DFT results

With DFT (PBEsol), we obtain for gold gallium aluminum fluoride (Au6GaAlF12) (space group R-3m) a volume of 13.9 Å³/atom.
With DFT (PBE), we obtain for indium sodium oxide (InNaO) (space group P4/mmm) (+0.75% biaxial strain in the (110) plane) a volume of 17.7 Å³/atom.
With r2SCAN meta-GGA, we obtain for SrAl2PbO6 (space group P4/mmm) a volume of 10.7 Å³/atom.
With PET-MAD-S 1.6 (machine-learned potential), we obtain for potassium mercury arsenide (K4HgAs2) (space group R-3m) a volume of 38.1 Å³/atom. Experiment gives it a volume of 37.93 Å³/atom (diffraction).
With DFT (PBEsol), we obtain for SnZr2NbO8 (space group P-4m2) a volume of 11.1 Å³/atom.
With DFT (PBEsol), we obtain for ruthenium iridium oxide (RuIrO4) (space group P21/c) (-3% biaxial strain in the (001) plane) a volume of 9.2 Å³/atom.
With PET-MAD-S 1.6+D3(BJ) (machine-learned potential), we obtain for hafnium zirconium oxide (Hf2Zr3O10) (space group R-3m) a volume of 10.8 Å³/atom.
With PET-OMAD-S (machine-learned potential), we obtain for HfTiCN (space group R-3m) (-2% uniaxial strain along [11-20]) a volume of 10.6 Å³/atom.